Computed values

r²SCAN+rVV10 gives AuPd2Te3Se3 [P31m, no. 157] an atomic volume of 22.3 A^3/atom.
r2SCAN gives KNaCa2Cl6 [R3] an atomic volume of 28.2 A^3/atom.
r²SCAN+rVV10 predicts that NiErSi2 [Cmcm, no. 63] has an atomic volume of 15.6 A^3/atom. Measurements on NiErSi2 (Cmcm) find a volume of 15.99 Å³/atom (295 K, diffraction).
r²SCAN+rVV10 predicts that GeAsP [Pmc21] has an atomic volume of 23.7 A^3/atom.
r2SCAN predicts that Ru6Th2C5 [P4/mbm, no. 127] has an atomic volume of 13.3 A^3/atom. Measurements on it find a volume of 13.37 Å³/atom (diffraction).
r2SCAN predicts that CsAu3S2 [P-3m1] has an atomic volume of 30.1 A^3/atom. In the lab, it shows a volume of 28.11 Å³/atom (diffraction).
r²SCAN+rVV10 predicts that Ag2GeP2 [I-42d, no. 122] has an atomic volume of 19.0 A^3/atom.
r2SCAN predicts that orthorhombic calcium hafnium oxide has an atomic volume of 12.7 A^3/atom.